DFT results

a (112)-oriented tetragonal PbCd7Be8Te16 surface in P-4 was studied in r2SCAN+rVV10, where its γ_surf equals 0.39 J/m^2.
Within r2SCAN meta-GGA, a (211)-oriented cubic Cu3In5Sb2S6 surface in I-43m is found to have a γ_surf of 0.47 J/m^2.
Within r2SCAN+rVV10, a (101)-oriented triclinic Bi16O7SF32 surface in P1 is found to have a γ_surf of 0.52 J/m^2.
Within r2SCAN meta-GGA, triclinic ordered MoSn15Ge7.5Si7.5Bi in P1 is found to have a bulk modulus B of 55 GPa.
Within r2SCAN meta-GGA, hexagonal Y2NiSi3 in P6/mmm is found to have an E_f of -0.90 eV/atom.
tetragonal Mg3BN3 in P4/mmm was studied in DD-r2SCANH, where its E_g^dir − E_g (DD-r2SCANH) equals 0.23 eV.
Within HSE06+D3, triclinic InPSe2S2 in P1 is found to have an E_f of -0.39 eV/atom.
Within r2SCAN meta-GGA, BePo in P63mc is found to have a mean atomic volume of 25.3 Å3/atom.
Within r2SCAN meta-GGA, a (01-15)-oriented rhombohedral Y2Th2UO10 surface in R-3m is found to have a γ_surf of 0.90 J/m^2.
hexagonal NaY2Al7C7 in P63/mmc was studied in r2SCAN meta-GGA, where its total magnetic moment per atom equals 0.00 Bohr magnetons per atom.
Within r2SCAN meta-GGA, tetragonal CeNbO4 in I41/amd is found to have a mean atomic volume of 16.1 Å3/atom. Experiment gives CeNbO4 (C2/c) a volume of 13.54 Å³/atom (100 K, diffraction).
Within r2SCAN meta-GGA, orthorhombic Sc2Pd8Si3As2 in Cmce is found to have a total magnetic moment per atom of 0.00 Bohr magnetons per atom.